DFT results

r²SCAN run on TiMo2Si3C6 in P3m1 finished: ρ = 4.702 g/cm^3, nearest-neighbor distance averaged over all atoms = 1.935 Å, cell length a = 3.143 Å, cell length c = 16.35 Å, average distance from the Ti site to its 4 nearest neighbors = 2.014 Å
GGA-PBEsol run on NiCo2Ti in #119 finished: orbital contribution to the magnetic moment of the most magnetic element = 0.051 μB
r²SCAN run on rutile magnesium difluoride in #136 finished: volume per atom = 11 Å³ per atom; vs measured: volume 10.88 Å³/atom (diffraction)
HISS+SOC run on C4H5IN2O in #2, biaxial ε∥ = -1.5%, (010) plane finished: theoretical minimum direct energy gap = 5.434 eV
PET-OMAD-S (machine-learned potential) run on SnAuZr in #187 finished: Debye characteristic temperature from elastic data = 252.6 K
DFT-LDA run on VBaSe3 in #221 finished: net magnetic moment μ = 0.1 Bohr magnetons per atom
r²SCAN run on WHf3Si2C6 in #156 finished: DOS within ~0.4 eV of EF = 0.309 states/eV per atom
GGA-PBEsol run on NiRhVNb5 in #25 finished: formation energy from the elements = -0.2 eV per atom
r²SCAN run on ζ-Ta4C3 in #166 finished: bulk elastic modulus = 302 GPa
PET-OMat-S (machine-learned potential) run on Sn3Ge5Se2Te6 in Cm (remark: without LO-TO splitting) finished: highest-frequency Γ mode without LO–TO splitting = 176 1/cm
mBEEF run on TaAg3 in I4/mmm, on the lattice of TaPd3 finished: DOS within ~0.2 eV of EF = 0.657 states/eV per atom, Fermi-surface average of vF = 3.648 10⁵ m/s
MS-B86bl run on CdPbZr4C2 in #187 finished: volume per atom = 18 Å³ per atom
PET-OMat-S (machine-learned potential) run on Au2NiSn in P4/nmm finished: formation energy from the elements = -0.1 eV per atom
r²SCAN run on BaAl2GeO6 in R-3 finished: reciprocal of the direction-averaged inverse hole effective mass = 1.906 m_0
HSE run on Ru2NbTi3 in #123 (remark: without LO-TO splitting) finished: highest-frequency Γ mode without LO–TO splitting = 371 1/cm
PBEsol+D3(BJ) run on Cu4U2P5 in #139 finished: formation energy from the elements = -0.5 eV per atom